ordered In0.25Ga0.75P (#160), (0001)-plane biaxial strain: +3%, cell clamped out of plane by DFT (PBEsol) (remark: doubtful) → static εr 15
BaCClNTe (#11) by DFT (PBE) → a-axis lattice constant 6.048 Å, unit-cell parameter b 4.657 Å, c lattice constant 10.26 Å, crystal density 3.808 g/cc, mean nearest-neighbour distance 2.084 Å, angle between the a and c axes of the conventional cell 99.79 °
rhombohedral bismuth (#166) by PET-OMat-S (machine-learned potential) → volume per atom 37 Å^3/atom [expt.: volume 35.39 Å³/atom (diffraction)]
ordered In0.5Ga0.5N (#156), +0.5% (10-10) biaxial strain by PET-MAD-S 1.6 (machine-learned potential) (remark: without LO-TO splitting) → highest Γ-point phonon frequency 653 cm-1
Cu5In3O4 (#12) by DFT (LDA) → D(E) averaged from about 0.4 eV below to about 0.4 eV above EF 0.243 states/eV per atom
ordered In0.25Al0.75Sb (#38), ε_[001] = +2%, uniaxial by GLLB-SC → directionally averaged hole effective mass (harmonic mean) 0.145 m0
ordered CuMnAs0.5P0.5 (#99) by DFT (PBEsol) (remark: not the ground state) → net spin moment 0.7 μB/atom
rock-salt LaAs (Fm-3m), +4.5% biaxial strain in the (001) plane, other dimensions held by DFT (PBE) → lowest optical phonon frequency at Γ (imaginary shown as negative) 75.24 cm-1
Fe6In4Si2Tb (#191) by DFT (PBE) → a-axis lattice constant 5.178 Å, c lattice constant 8.753 Å
HfSn3O8 (Pm), -1.6% uniaxial strain along [100] by PBE0 → calculated minimum direct energy gap 4.695 eV
cubic SrSnO3 (Pm-3m) by GW (G₀W₀@LDA) → calculated bandgap 2.6 eV [expt.: SrSnO3 (Pnma): optical gap 3.88 eV (298 K, direct allowed transition, undoped, UV-visible absorption)]
Cl2InTe2Y, 2D form by revPBE → electron band mass 0.80 m0
Si8TaW2Zr (#21) by r2SCAN+rVV10 → D(E) averaged from about 0.4 eV below to about 0.4 eV above EF 0.282 states/eV per atom
ordered PtNiGe0.5Si1.5 (#6) by PET-OMat-S (machine-learned potential) (remark: without LO-TO splitting) → highest Γ-point phonon frequency 394 cm-1
ordered Ga0.8Al0.2As (#82) by DFT (PBE) → volume per atom 24 Å^3/atom
anti-CdCl2-type Cs2O (R-3m), +2.4% biaxial strain in the (0001) plane by r2SCAN+D3(BJ) → volume per atom 33 Å^3/atom [expt.: unstrained Cs2O (R-3m): volume 33.10 Å³/atom (diffraction)]
Pb2ZrTiO6 (Amm2) by DFT (PBE) → lowest optical phonon frequency at Γ (imaginary shown as negative) 45.17 cm-1, mean electronic dielectric constant ε∞ 6.143, directionally averaged long-wavelength refractive index 2.478 [expt.: PbZr0.5Ti0.5O3 (alloy, P4mm): refractive index 2.54 (film, ellipsometry at 633 nm); PbZr0.5Ti0.5O3 (perovskite, P4mm): electronic permittivity 5.64 (film, spectroscopic ellipsometry)]
CaIPPb (#25) by DFT (PBE) → crystal density 3.996 g/cc, mean nearest-neighbour distance 2.824 Å, a-axis lattice constant 4.246 Å, unit-cell parameter b 4.736 Å, c lattice constant 8.372 Å, mean Ca-site bond distance (CN = 4) 2.930 Å
In2N5Sc2Y (#160), -3% (0001) biaxial strain by DFT (PBE) → electron band mass 0.52 m0
Al4BN6Sc (#156) by GLLB-SC → directionally averaged hole effective mass (harmonic mean) 0.969 m0
lutetium tantalate (LuTaO4) (#65) by hybrid DFT (HSE06) → calculated bandgap 4.2 eV
ordered In0.5Al0.5N (#156), +1% (0001) biaxial strain by PET-OMat-S (machine-learned potential) → lowest optical phonon frequency at Γ (imaginary shown as negative) 152.1 cm-1
HfPb3S9Sn2 (#65) by DFT (PBEsol) → enthalpy of formation -0.4 eV atom⁻¹
rock-salt indium(III) nitride by rev-vdW-DF2 → volume per atom 13 Å^3/atom [expt.: InN (P63mc): volume 15.39 Å³/atom (diffraction)]
ordered Ge0.25Si0.75O2 (#12), ε_[001] = +1%, uniaxial by HSE06@PBE → calculated minimum direct energy gap 6.190 eV
Co2Mn (#227) by DFT (LDA) → enthalpy of formation 0.2 eV atom⁻¹
CGe3 (#8) by DFT (PBEsol) → D(E) averaged from about 0.4 eV below to about 0.4 eV above EF 0.162 states/eV per atom
α-chromic oxide, +2.25% strain along [11-20], no Poisson relaxation by CHGNet 0.3.0 (machine-learned potential) → energy difference ΔE with respect to the unstrained lattice 3.886 meV/atom, uniaxial stress σ (positive in tension) 5.176 GPa
3R-tungsten disulphide (#160), at a pressure of 1 GPa by DFT (LDA) (remark: without LO-TO splitting) → highest Γ-point phonon frequency 438 cm-1 [expt.: WS2 (P63/mmc): highest zone-centre phonon 438 cm⁻¹ (at 300 K, by infrared reflectance, on a pressed pellet)]
alpha-tin (#227), ε_[001] = -1.6%, uniaxial by PET-OMAD-S (machine-learned potential) (remark: without LO-TO splitting) → highest Γ-point phonon frequency 186 cm-1 [expt.: Sn (diamond cubic (alpha-Sn), Fd-3m): highest zone-centre phonon 198 cm⁻¹ (film, 300 K, Raman spectroscopy)]
ordered In1.5Ga0.5S3 (#146) by MACE-MPA-0 (machine-learned potential) → volume per atom 22 Å^3/atom
HfO2 (P42/nmc) by DFT (PBE) → static εr 137 [expt.: HfO2 (phase not stated): static permittivity 25 (298 K)]